First-principles data

formula, symmetry, system, functional, remark, top zone-centre optical mode [cm^-1], expt.
Hf8Pt, I4/mmm, -, PET-MAD-S 1.6 (machine-learned potential), without LO-TO splitting, 145, -
Mg4AuCu2Al, C2/m, -, PET-OMat-S (machine-learned potential), doubtful; without LO-TO splitting, 294, -
C10H8Br2Fe, P21, P = 3 GPa, HSE06+D3(BJ), without LO-TO splitting, 3313, "C10H8Br2Fe (P21) at ambient pressure: highest zone-centre phonon = 3110 cm⁻¹ (powder, 295 K, FTIR in KBr pellet)"
Fe3GaSn2, P6/mmm, -, GGA-PBEsol, not the ground state; without LO-TO splitting, 279, -
Y4AlS3, I4/mmm, -, HSE, without LO-TO splitting, 336, -
Mo17O47, P2/m, -, MACE-MPA-0 (machine-learned potential), without LO-TO splitting, 788, -
In2Al5As4Sb3, R3m, -, PET-OMat-S (machine-learned potential), without LO-TO splitting, 357, -
C2H6N10O2, P-1, P = 2 GPa, r2SCAN+D3(BJ), without LO-TO splitting, 3054, -
C12H12S4, P21/c, P = 2 GPa, PET-MAD-S 1.6+D3(BJ) (machine-learned potential), doubtful: the cell isn't fully relaxed; without LO-TO splitting, 3122, -
MgAl2TiO6, P-3m1, -, rigid-ion Morse (force field), without LO-TO splitting, 945, -
Hg3ZnSe2Te2, R3m, -, GGA-PBEsol, without LO-TO splitting, 184, -
BaYSb, I4/mmm, -, PET-MAD-S 1.6 (machine-learned potential), without LO-TO splitting, 161, -
C6H3I2NSe3, P-1, -, rVV10, without LO-TO splitting, 3108, -
La4RhCu3, Pmm2, -, PET-MAD-S 1.6 (machine-learned potential), without LO-TO splitting, 159, -
Sn3SeTe2, P-3m1, -, optPBE-vdW, without LO-TO splitting, 134, -
Sn3SiO8, C222, -, rigid-ion Morse (force field), without LO-TO splitting, 934, -
C14H14N4O6, P-1, at 6 GPa, r2SCAN+D3(BJ), without LO-TO splitting, 3448, -
Zr2TiMoN4, P2/m, -, PET-MAD-S 1.6 (machine-learned potential), without LO-TO splitting, 560, -
galena (PbS), -, -, AM05, without LO-TO splitting, 62, "highest zone-centre phonon = 65.04 cm⁻¹ (300 K, zone-centre TO phonon)"
VMnFeGa, F-43m, -, PET-OMat-S (machine-learned potential), without LO-TO splitting, 266, -
Ca6AlSnO2, Fm-3m, -, PET-OMat-S (machine-learned potential), without LO-TO splitting, 322, -
Be2Hg3SSe4, R3m, -, MACE-MPA-0 (machine-learned potential), without LO-TO splitting, 538, -
BaLiSi, P63/mmc, -, GGA-PBEsol, without LO-TO splitting, 315, -
Heusler VFe2Al, -, +1% equibiaxial strain in (001), r²SCAN, without LO-TO splitting, 391, -
CdGaPSe, R3m, -, vdW-DF2, without LO-TO splitting, 285, -
Sc4P3Bi, Pm-3m, -, MACE-MPA-0 (machine-learned potential), without LO-TO splitting, 303, -
CaAuBi, P63/mmc, -, SevenNet-0 (machine-learned potential), without LO-TO splitting, 120, -
ZrCu8, I4/mmm, -, EAM (force field), without LO-TO splitting, 262, -
TiCu2Al5, I4/mmm, -, MACE-MPA-0 (machine-learned potential), without LO-TO splitting, 316, -
Ag5Sn3, C2/m, -, PET-OMAD-S (machine-learned potential), without LO-TO splitting, 157, -
Mg2CdZnO4, P3m1, -1.2% biaxial strain in the (0001) plane, r²SCAN, without LO-TO splitting, 641, -
ZnSnO3, Amm2, -, rigid-ion Morse (force field), without LO-TO splitting, 813, -